Simulation summary

At the DFT (PBEsol) level, Au2CaAs2 (I4/mmm, no. 139) shows an orientationally averaged unscreened plasma frequency of 4.452 eV, an in-plane Drude plasma frequency of 3.676 eV, a c-axis Drude plasma frequency of 5.695 eV, a ⟨ρλ⟩ (orientational average) of 18.13 10⁻¹⁶ Ω m², a ρ0λ within the basal plane of 24.88 10⁻¹⁶ Ω m² and a ρλ figure of merit for c-axis transport of 11.75 10⁻¹⁶ Ω m². According to DFT (PBEsol), Ga2Co3V (P4/mmm, no. 123) has a N(E) within ~0.2 eV of EF of 0.737 states/eV per atom, a Voigt–Reuss–Hill shear modulus of 96.48 GPa, an E_VRH of 251.9 GPa, a C11 of 329.7 GPa, a C12 of 139.7 GPa and a C13 of 180.2 GPa. According to DFT (r2SCAN), Sc2In2YN5 (R3m) (remark: without LO-TO splitting) has a top zone-centre optical mode of 621 cm-1. According to OFR2, Zr3ScN4 (Cmmm, no. 65) has an average volume per atom of 11.8 A^3/atom. According to DFT (PBEsol), Pb2AcKSe4 (I4/mmm, no. 139) has an electron band mass of 0.15 mₑ. At the DFT (r2SCAN) level, Al3Ga2InAs6 (P3m1, no. 156) shows a lowest zone-centre optic mode frequency (negative when imaginary) of 35.95 cm-1. At the r2SCAN+rVV10 level, Pt2PdBaO6 (Cmmm, no. 65) shows an average volume per atom of 12.8 A^3/atom. At the hybrid DFT (HSE06) level, Ir3Nb (Pm-3m, no. 221) shows a N(E) within ~0.2 eV of EF of 0.224 states/eV per atom and a Fermi velocity averaged over the Fermi surface of 8.662 10⁵ m/s. At the DFT (PBEsol) level, Cd3AsBr2Cl (Pm, no. 6) (remark: doubtful) shows an orientationally averaged electronic relative permittivity εr,∞ of 5.199 and a n_avg (long-wavelength limit, mean over directions) of 2.280. According to PBEsol+SOC, Be2SiGeP3Sb (P1, no. 1) (remark: doubtful: the gap is so narrow that the bands may be inverted) has a reciprocal of the direction-averaged inverse hole effective mass of 0.224 mₑ. At the hybrid DFT (HSE06) level, wurtzite ZnO (P63mc) (+2.25% shear strain between [0001] and [1-100]) shows a calculated electronic band gap of 2.48 eV. Experiment gives unstrained ZnO (P63mc) a band gap of 3.2 eV (300 K). At the hybrid DFT (HSE06) level, Pt5W (P4/mmm, no. 123) shows an average volume per atom of 15.2 A^3/atom. At the DFT (LDA) level, Ti2HfSn (Cmcm) (on the lattice of Ti2TaSn) shows a N(E) within ~0.2 eV of EF of 0.766 states/eV per atom. According to SG4, TaRbF6 (Fm-3m, no. 225) (remark: without LO-TO splitting) has a top zone-centre optical mode of 682 cm-1. According to DFT (LDA), AlLi2F5 (P4/mmm, no. 123) has a lowest zone-centre optic mode frequency (negative when imaginary) of -257.7 cm-1. According to HISS, ZnRuZrHf (I4/mmm, no. 139) (at the lattice parameters of HfNbRuZn) has a calculated electronic band gap of 0.00 eV. According to PET-MAD-S 1.6 (machine-learned potential), ordered Sn0.9Si0.1 (R3m, no. 160) (+3% (0001) biaxial strain) has an average volume per atom of 35.4 A^3/atom. According to DFT (PBEsol), ZnNiNa2O4 (P2/m, no. 10) (uniaxial [100] strain of -1.2%) (remark: without LO-TO splitting) has a top zone-centre optical mode of 533 cm-1. According to r2SCAN+SOC, TaNb2Au6 (R-3m) has an average volume per atom of 17.1 A^3/atom. At the PET-OMAD-S (machine-learned potential) level, In2ZrTi (P4mm) shows a lowest zone-centre optic mode frequency (negative when imaginary) of 23.07 cm-1. According to MEAM (force field), L12 Pd3V (+0.8% (111) biaxial strain) (remark: not the ground state) has an energy difference ΔE with respect to the unstrained lattice of 1.957 meV per atom and an average in-plane normal stress (+ tensile, − compressive) of 2.638 GPa. At the hybrid DFT (HSE06) level, CdLi2GeSe2S2 (P1, no. 1) (remark: without LO-TO splitting) shows a top zone-centre optical mode of 378 cm-1. According to DFT (r2SCAN), RhCo3 (Pm-3m, no. 221) (at the lattice parameters of Ir3Rh) has an average nearest-neighbor distance of 2.710 Å and a mean distance d_avg of the 12 nearest atoms from the Co site of 2.710 Å. According to DFT (r2SCAN), Mg5SSeTe3 (R3m, no. 160) (uniaxial [0001] strain of -0.8%) has an avg. transverse strain εT of 0.229 %. At the DFT (r2SCAN) level, CuAu-type InCuS2 shows an electron band mass of 0.08 mₑ. In experiments on InCuS2 (I-42d), the electron mass is 0.16 m_e. At the DFT (PBEsol) level, B3 MgO (remark: without LO-TO splitting) shows a top zone-centre optical mode of 495 cm-1. As measured, MgO (rocksalt, Fm-3m) has a highest zone-centre phonon of 401 cm⁻¹ (powder, IR absorption). At the DFT (r2SCAN) level, WTaSi2C4 (P3m1, no. 156) (remark: without LO-TO splitting) shows a top zone-centre optical mode of 825 cm-1. According to DFT (LDA), Al2MgSe4 (I-42m, no. 121) (+1.5% (001) biaxial strain) (remark: without LO-TO splitting) has a top zone-centre optical mode of 405 cm-1. At the DFT (r2SCAN) level, PbCd4Se5 (Imm2) (+1.8% shear strain between [100] and [010]) shows a calculated min. direct gap of 1.809 eV. At the SOGGA11 level, Sn2SiGe3 (Imm2, no. 44) shows a N(E) within ~0.2 eV of EF of 0.131 states/eV per atom. At the hybrid DFT (HSE06) level, In2Zn (I4/mcm, no. 140) (at the lattice parameters of AgIn2) shows a calculated electronic band gap of 0.00 eV. At the DFT (r2SCAN) level, Pb3CGe2 (I-4m2, no. 119) shows a lowest zone-centre optic mode frequency (negative when imaginary) of 28.66 cm-1.